Calculated properties

Task: estimate the GW (G0W0@HSE06) result for orthorhombic C₄H₁₁NO₂Se (Pmn2₁) (on the lattice of C4H11NO2S).
Answer: computed band gap Eg 7.63 eV

Task: estimate the HISS result for monoclinic C₄H₆N₆O₃ (C2/c) (-2.4% biaxial strain in the (001) plane).
Answer: computed band gap Eg 3.71 eV

Task: estimate the HSE06@PBE result for monoclinic ZrO₂ (P2₁/c) (-4.5% uniaxial strain along [001], other dimensions held).
Answer: computed band gap Eg 5.89 eV
In experiments on unstrained ZrO2 (P21/c), the band gap is 5.5 eV.

Task: estimate the HISS result for C14H10N4Se4 (P-1).
Answer: computed band gap Eg 0.00 eV

Task: estimate the HSE06 result for AuCd-type PtMo (+3% biaxial strain in the (001) plane, other dimensions held).
Answer: computed band gap Eg 0.00 eV

Task: estimate the HSE06 result for orthorhombic HfSeTe (I2₁2₁2₁).
Answer: computed band gap Eg 1.97 eV

Task: estimate the TPSS result for orthorhombic ordered Ba₀.₂₅Sr₀.₇₅O₂ (Pmm2) (+3.38% shear strain between [001] and [100]).
Answer: computed band gap Eg 2.71 eV

Task: estimate the GW (G0W0@HSE06) result for triclinic As₂SO₂ (P1) (P1 order with 56% unlike pairs).
Answer: computed band gap Eg 4.81 eV